tetragonal LuLaCa4Ge2N2 in P4/mmm, superlattice, 1/1 stacking; MVS; calculated band gap Eg: 0.0 eV
monoclinic BiHg2SbAs2 in Pc, superlattice, 2/2 stacking; PET-OMAD-S (machine-learned potential); bulk modulus K: 21 GPa
Zr8TeSe2S in P2/m, 2 + 2 superlattice; SevenNet-0 (machine-learned potential); formation energy: -0.8 eV per atom
tetragonal intermetallic TiWMn in I4mm; DFT-PBEsol; formation energy: -0.2 eV per atom
tetragonal MgAgAs (magnesium silver arsenide) in P4/nmm; DFT-PBEsol; V/N: 19 Å³ per atom [observed: MgAgAs (F-43m): volume 20.25 Å³/atom (diffraction)]
trigonal ZnAuPt2Sr2Ba2 in P3m1, superlattice, 4/4 stacking; DFT-PBEsol; formation energy: -0.5 eV per atom
Ag2SnAsSe2S2 in P1, 2 + 2 superlattice; DFT-PBEsol; V/N: 21 Å³ per atom
cubic ordered Ta0.5Nb0.5V2 in F-43m; PBEsol+DMFT; largest local d moment surviving at long times in the paramagnet: 0.232 μB; largest instantaneous d-shell magnetic moment: 1.882 μB; quasiparticle mass enhancement factor m*/mb: 1.189